Computed values

In experiments on F6NiRb2 (Fm-3m), the volume is 16.83 Å³/atom (diffraction).
Task: estimate the DFT (r2SCAN) result for F6NiRb2 (Fm-3m).
Answer: average volume per atom 16 Å³/atom